Simulation summary

## Nb3O8Ta [Cmmm]
DFT-PBE results
mean atomic volume: 11.9 Å^3/atom

## 4H-Ge [P63/mmc]
DFT-PBE results
mean atomic volume: 24.0 Å^3/atom
observed: Ge (Fd-3m): volume = 22.63 Å³/atom (298 K, diffraction)

## WZ aluminum arsenide
PET-OMat-S (machine-learned potential) results
mean atomic volume: 23.6 Å^3/atom
observed: AlAs (F-43m): volume = 22.67 Å³/atom (diffraction)

## Ag3AuCs4O4 [Fmm2]
PBE+D3(BJ) results
mean atomic volume: 27.0 Å^3/atom

## MoNbS4 [Pmma]
PBE+D3(BJ) results
mean atomic volume: 17.9 Å^3/atom

## hcp scandium
DFT-PBE results
mean atomic volume: 24.6 Å^3/atom
observed: volume = 25.00 Å³/atom (diffraction)

## CoO2Pt [R-3m]
PET-MAD-S 1.6 (machine-learned potential) results
mean atomic volume: 10.2 Å^3/atom

## Al2NbO12Sr4Ta [I4/mmm]
DFT-PBEsol results
mean atomic volume: 12.0 Å^3/atom

## Ba2O6SnTi [Fm-3m]
SevenNet-l3i5+D3(BJ) (machine-learned potential) results
mean atomic volume: 13.6 Å^3/atom

## HfSnS3O [Cm]
SevenNet-l3i5 (machine-learned potential) results
mean atomic volume: 21.4 Å^3/atom

## Fe3Al [Fm-3m]
SevenNet-l3i5 (machine-learned potential) results
mean atomic volume: 11.9 Å^3/atom

## CoGeNiSi [P2_1]
DFT-PBE results
mean atomic volume: 12.0 Å^3/atom

## AlGa4P3Sb2 [Cm]
PET-OMAD-S+D3(BJ) (machine-learned potential) results
mean atomic volume: 22.4 Å^3/atom

## barium metatantalate [Pbam]
SevenNet-l3i5+D3(BJ) (machine-learned potential) results
mean atomic volume: 14.0 Å^3/atom

## MgZnO2 [P-4m2]
DFT-PBEsol results
mean atomic volume: 11.8 Å^3/atom

## aluminum tantalate [Pbcn]
MACE-MPA-0 (machine-learned potential) results
mean atomic volume: 10.3 Å^3/atom
observed: volume = 10.06 Å³/atom (diffraction)

## CVW [P3m1]
DFT-PBEsol results
mean atomic volume: 11.5 Å^3/atom

## Li2O7PbTa2 [I4/mmm]
DFT-PBEsol results
mean atomic volume: 11.9 Å^3/atom

## NbS4Ta [Cm]
PBE+D3(BJ) results
mean atomic volume: 18.6 Å^3/atom

## K4AgAuP2 [C2/m]
PET-MAD-S 1.6+D3(BJ) (machine-learned potential) results
mean atomic volume: 26.9 Å^3/atom

## hexagonal diamond silicon
PET-MAD-S 1.6 (machine-learned potential) results
mean atomic volume: 20.2 Å^3/atom
observed: Si (Fd-3m): volume = 20.02 Å³/atom (300 K, diffraction)

## Al2B2N2AsP [Pmm2]
MACE-MPA-0+D3(BJ) (machine-learned potential) results
remark: doubtful: it relaxed to a cell whose proportions differ from the given one's by over 8%
mean atomic volume: 13.2 Å^3/atom

## BaSnF4 [P4/nmm]
PBE+D3 results
mean atomic volume: 18.4 Å^3/atom

## calcium nitride bromide [R-3m]
SevenNet-l3i5 (machine-learned potential) results
mean atomic volume: 20.8 Å^3/atom

## BrKO3 [R3m]
DFT-PBEsol results
mean atomic volume: 16.8 Å^3/atom
observed: volume = 16.95 Å³/atom (diffraction)

## HfSnO4 [Cmmm]
PET-OMat-S (machine-learned potential) results
mean atomic volume: 12.7 Å^3/atom

## HfSSe [P3m1]
r²SCAN+rVV10 results
mean atomic volume: 23.7 Å^3/atom

## Ag4OS [P-43m]
DFT-PBEsol results
mean atomic volume: 20.8 Å^3/atom

## BaS6Sc2Sr2 [I4mm]
PET-MAD-S 1.6 (machine-learned potential) results
mean atomic volume: 26.3 Å^3/atom

## C6PbSi5 [Cm]
PET-MAD-S 1.6 (machine-learned potential) results
mean atomic volume: 11.5 Å^3/atom

## TiW2 [Fmmm]
DFT-PBEsol results
mean atomic volume: 15.7 Å^3/atom

## tungsten trioxide [Pm-3m]
DFT-PBEsol results
mean atomic volume: 13.6 Å^3/atom
observed: WO3 (P21/c): volume = 13.24 Å³/atom (diffraction)